| formula | symmetry | case | theory | result | measured |
|---|---|---|---|---|---|
| AgLi2P (0001) | P63/mmc | 15.3 Å thick film | DFT (PBE) | mean distance to the closest neighbouring atom 2.522 Å; film thickness t from the outermost nuclear positions 13.83 Å; separation of the closest pair of atoms 2.496 Å | - |
| NbO4Y | P21 | - | SevenNet-0 (machine-learned potential) | volume per atom 12.5 Å3/atom | NbO4Y (C2/c): volume = 12.36 Å³/atom (diffraction) |
| Cl3NiRb | P63/mmc | neutral rubidium monovacancy (V_Rb), periodic cell with 30 atoms | r2SCAN meta-GGA | total spin magnetic moment of the cell 11 μB; maximum atom-resolved spin moment 1.483 μB | - |
| O6SnSr2Ti | I4/m | - | CHGNet 0.3.0 (machine-learned potential) | volume per atom 13.0 Å3/atom | - |
| AgCo | R-3m | substitutional magnesium on the silver site (Mg_Ag), 1 in every 16 substituted | DFT (PBEsol) | near-Fermi-level density of states (DOS, window half-width ≈ 0.4 eV) 1.106 states/eV per atom; spin polarisation near the Fermi level -71.76 %; total spin magnetic moment of the cell 26.57 μB; maximum atom-resolved spin moment 1.784 μB | - |
| Y2TaNbO8 | P2 | - | DFT (PBE) | ρ 6.420 g/cm3; mean distance to the closest neighbouring atom 1.982 Å; a-axis length 5.140 Å; b-axis length 5.501 Å; c-axis lattice parameter 5.335 Å; β (conventional cell) 96.25 degrees | - |
| Al2In3N8Y3 | Cm | - | SevenNet-0+D3(BJ) (machine-learned potential) | Voigt–Reuss–Hill shear modulus 65.32 GPa; polycrystalline Young's modulus (Hill) 173.3 GPa; Poisson's ratio (Voigt–Reuss–Hill average) 0.326; polycrystalline longitudinal sound velocity 6.222 km s⁻¹; transverse sound velocity v_t of the polycrystalline aggregate 3.160 km s⁻¹; Debye temperature derived from elastic moduli 456.4 K | - |
| Na2Au2TeSe | Amm2 | (010) surface, 4.7 Å film | DFT (PBE) | surface energy σ 0.18 J/m^2 | - |